Simulation summary

formula & symmetry & system & theory & atomic volume [Å^3/atom] & measured \\
\hline
Ba$_2$Rh$_2$Zn & R-3m & - & PBEsol & 31.9 & - \\
SnBr$_2$I$_2$ & C2/c & at 4.5 GPa & SevenNet-0+D3(BJ) (machine-learned potential) & 31.8 & - \\
Fr$_2$Au$_6$Se$_3$S & Cm & - & PET-MAD-S 1.6 (machine-learned potential) & 31.7 & - \\
Mo3N2 & R-3m & - & rVV10 & 11.6 & - \\
LiTaIrGa & F-43m & - & r2SCAN & 14.3 & - \\
Y3FeNi2 & P4/mmm & - & HSE06 & 19.0 & - \\
SnPbGe2CSi3 & Pm & - & HSE12s & 21.7 & - \\
cubic zirconia & Fm-3m & - & PBEsol & 10.8 & volume = 10.99 Å³/atom (diffraction) \\
TiRh$_2$Al & I4/mmm & - & PBEsol & 13.8 & - \\
Cu2CdIn2Se5 & Cm & - & PBEsol & 24.9 & - \\
Bi3InS6 & R3m & +4.5% biaxial strain in the (0001) plane & r2SCAN+D3(BJ) & 26.1 & - \\
elpasolite K$_2$LiAlH$_6$ & - & +1.6% biaxial strain in the (001) plane & PET-OMat-S (machine-learned potential) & 12.2 & - \\
Sc$_3$WRu$_4$ & P4/mmm & - & LAK & 16.7 & - \\
tricalcium aluminate & I4/mmm & at 6 GPa & r2SCAN & 11.1 & Ca3Al2O6 (Pm-3m) at ambient pressure: volume = 13.43 Å³/atom (diffraction) \\
Ni$_3$InSn$_2$ & P6/mmm & - & N12 & 16.7 & - \\
NaSe & P63/mmc & - & PET-OMAD-S (machine-learned potential) & 24.7 & - \\
BeZnSi$_2$SbP$_3$ & P1 & - & PBEsol & 19.3 & - \\
silver diphosphide & P2$_1$/c & - & PET-MAD-S 1.6 (machine-learned potential) & 19.0 & volume = 18.76 Å³/atom (diffraction) \\
Ga$_4$AsSb$_3$ & Pmm2 & - & OFR2 & 26.6 & - \\
AuCd$_2$InS$_4$ & I-42m & - & PBEsol & 24.1 & - \\
SrCF & C2/m & - & SOGGA11 & 20.6 & - \\
Al$_2$InGaPSb$_3$ & Amm2 & - & AM05 & 28.2 & - \\
SrAl4O7 & C2/c & - & CHGNet 0.3.0+D3(BJ) (machine-learned potential) & 13.2 & volume = 13.03 Å³/atom (diffraction) \\
La$_4$Pt$_2$Cu$_5$Ag & Fmm2 & - & BEEF-vdW & 22.5 & - \\
MgGe$_3$O$_4$ & I4mm & - & optB88-vdW & 14.9 & - \\
Rh4Sn7Pb & P-43m & - & MACE-MPA-0 (machine-learned potential) & 22.1 & - \\
Sr$_2$In & I4/mmm & - & PET-MAD-S 1.6 (machine-learned potential) & 41.1 & - \\
post-perovskite calcium stannate & - & - & r2SCAN & 12.2 & CaSnO3 (Pm-3m): volume = 10.97 Å³/atom (diffraction) \\
Zr$_2$Ti$_3$VO$_2$ & Imm2 & -1.2% uniaxial strain along [010] & HSE12s & 14.0 & - \\
NS$_2$O & P-1 & at 6 GPa & rVV10 & 14.7 & - \\
Ta4AlSi & I422 & - & vdW-DF2 & 17.5 & - \\
bismuth niobate & Cmc2$_1$ & - & MACE-MPA-0+D3(BJ) (machine-learned potential) & 14.0 & BiNbO4 (P-1): volume = 13.55 Å³/atom (diffraction) \\